Simulation summary

crystal  symmetry  system  functional  remark  result  observed
NiPtGe$_2$  Pmn2$_1$, no. 31  -  SevenNet-l3i5 (machine-learned potential)  -  formation energy -0.4 eV per atom  -
AuPt  P4/mmm, no. 123  -  PW91  doubtful  N(E) within ~0.4 eV of E$_F$ 0.787 states/eV per atom  -
CdSb (cadmium antimonide)  Pbca, no. 61  (010)-oriented surface, 8.3 Å thick film  DFT (r2SCAN)  -  surface energy γ 0.4 J m⁻²  -
Si$_4$Ge$_3$C  P$\bar{4}$3m, no. 215  Al substitutional on Si, 12.5% Al doping  rSCAN  -  N(E) within ~0.4 eV of E$_F$ 0.185 states/eV per atom  -
CuGaO2  Pna21  (100) surface, 5.3 Å film  DFT-PBEsol  -  surface energy γ 0.5 J m⁻²  -
Au (gold)  Fm$\bar{3}$m, no. 225  -  rSCAN  -  N(E) within ~0.2 eV of E$_F$ 0.261 states/eV per atom; Fermi velocity averaged over the Fermi surface 14.53 10⁵ m/s  -
NbTa$_3$O$_{10}$  Pm, no. 6  neutral O monovacancy (site 7 of 10), 28-atom supercell, elemental reference states  SevenNet-l3i5+D3(BJ) (machine-learned potential)  -  defect formation energy 5.3 eV  -
(100) TiHfN surface  Pmn2$_1$, no. 31  4.7 Å thick film  DFT-PBEsol  -  surface energy γ 2.6 J m⁻²  -
CrTiN$_2$  P4/mmm, no. 123  Mn substitutional on Cr, on 1 of 8 sublattice sites  DFT-PBEsol  -  N(E) within ~0.4 eV of E$_F$ 0.487 states/eV per atom; spin polarisation in the vicinity of the Fermi level 16.40 %; total spin moment m$_s$ of the cell 19.24 Bohr magnetons; maximum site-projected spin moment 2.747 Bohr magnetons  -
NiTiSi$_4$  R$\bar{3}$m, no. 166  -  DFT (LDA)  doubtful: it includes the strain energy of another functional's geometry  formation energy -0.4 eV per atom  -
(11$\bar{2}$0) NiCoFe surface  P3m1, no. 156  4.9 Å thick film  DFT-PBEsol  -  N(E) within ~0.2 eV of E$_F$ 1.257 states/eV per atom; spin polarisation in the vicinity of the Fermi level -68.12 %; maximum site-projected spin moment 2.892 Bohr magnetons  -
ZnTe (zinc telluride)  P6$_3$mc, no. 186  (10$\bar{1}$0)-oriented surface, 12.4 Å thick film  DFT-PBEsol  -  calculated minimum direct band gap 0.475 eV  bulk ZnTe (F-43m): band gap 2.26 eV (bulk)
NbSiC$_2$  Cm, no. 8  -  DFT-PBEsol  doubtful: it includes the strain energy of another functional's geometry  formation energy 0.0 eV per atom  -
Mg6CrZnO8  P4/mmm  -  DFT-PBEsol  -  N(E) within ~0.4 eV of E$_F$ 0.074 states/eV per atom; spin polarisation in the vicinity of the Fermi level 66.26 %; maximum site-projected spin moment 2.992 Bohr magnetons  -
NbSnS2Se2  P3m1  neutral S-on-Sn antisite, 24-atom cell, from the pure elements  DFT (LDA)  doubtful: it includes the strain energy of another functional's geometry  defect formation energy 1.4 eV  -
MgPdPt2N3F3  Pm  -  PET-MAD-S 1.6 (machine-learned potential)  -  bulk modulus K 90 GPa  -
Pb$_2$ZrTiO$_6$ (PZT 50/50)  Pmm2, no. 25  neutral O monovacancy (next to 1 Zr), simulation box of 30 atoms  r²SCAN0  -  calculated widest DOS gap near the Fermi level E$_F$ 2.245 eV; calculated energy gap between occupied and unoccupied states 2.054 eV  -
CaF$_2$ (calcium fluoride)  Fm$\bar{3}$m, no. 225  O substitutional on F, on 1 of 32 sublattice sites  DFT-PBEsol  -  calculated widest DOS gap near the Fermi level E$_F$ 5.881 eV; calculated energy gap between occupied and unoccupied states 0.000 eV  undoped CaF2 (Fm-3m): band gap 12.1 eV
Zr$_4$CN$_3$  C2/m, no. 12  neutral C on the N site (site 2 of 2), simulation box of 32 atoms  DFT (r2SCAN)  -  N(E) within ~0.4 eV of E$_F$ 0.267 states/eV per atom  -
β-magnesium dichloride  P$\bar{3}$m1, no. 164  neutral Cl monovacancy, biaxial ε$_∥$ = +1% on (0001), 72 atoms/cell  rVV10  -  total spin moment m$_s$ of the cell 1 Bohr magnetons; maximum site-projected spin moment 0.042 Bohr magnetons  -
(010) Ru$_2$WZr$_3$Si$_3$ surface  Amm2, no. 38  17.7 Å thick film  PET-MAD-S 1.6 (machine-learned potential)  -  surface energy γ 2.6 J m⁻²  -
Na3Bi  -  (10-10) film, about 9 Å thick, with K for the outermost Na  DFT-PBEsol  -  mean nearest-neighbour (NN) spacing 3.067 angstrom; separation of the outermost nuclei along the surface normal 9.000 angstrom; nearest-neighbour separation between a substitutional atom and the host film 3.147 angstrom  -
(100) CoIrSi$_2$ surface  P2$_1$, no. 4  4.6 Å thick film  DFT-PBEsol  -  E$_{vac}$ − E$_{CBM}$ 4.7 eV  -
NaIO2F2  Cmcm  Cd substituting for Na, 1 in 4  DFT-PBEsol  doubtful  substitution energy E$_{sub}$ 3.2 eV  -
(100) Ga$_3$As$_2$Bi surface  I$\bar{4}$m2, no. 119  6.3 Å thick film  PBEsol+D3(BJ)  doubtful: it includes the strain energy of another functional's geometry  surface energy γ 0.8 J m⁻²  -
CaCO3  Pnma  -  DFT-PBE  -  cell volume per atom 13 Å³ per atom  volume 12.52 Å³/atom (diffraction)
Sb4Se3Te3  Pm  sheet, 2 layers  PET-OMat-S+D3(BJ) (machine-learned potential)  -  energy of cleavage 0.5 J m⁻²  -
(11$\bar{2}$0) α-germanium monotelluride surface  R3m, no. 160  12.5 Å thick film  DFT-PBEsol  -  calculated energy gap 0.5 eV  bulk GeTe (distorted rock salt, R3m): band gap 0.6 eV
(111) In$_3$La surface  Pm$\bar{3}$m, no. 221  13.9 Å thick film  DFT-PBE  -  E$_{vac}$ − E$_F$ 3.6 eV  -
(010) PtCoGeSi surface  Pmc2$_1$, no. 26  6.0 Å thick film  DFT-PBEsol  -  N(E) within ~0.2 eV of E$_F$ 0.551 states/eV per atom  -
BiSbSe3  Pnma  -  DFT-PBE  -  lattice parameter a 12.76 angstrom; b 4.099 angstrom; c 11.59 angstrom; crystallographic density D$_x$ 6.219 g/cc; mean nearest-neighbour (NN) spacing 2.731 angstrom; min. internuclear distance 2.621 angstrom  -
TiZrSeS$_3$  Amm2, no. 38  -  DFT-PBEsol  doubtful: the cell and its end members may not have kept one structure  excess enthalpy over a mechanical mixture of Cmmm ZrTiS$_4$ and Cmmm ZrTiSe$_4$ -2.254 meV atom⁻¹  -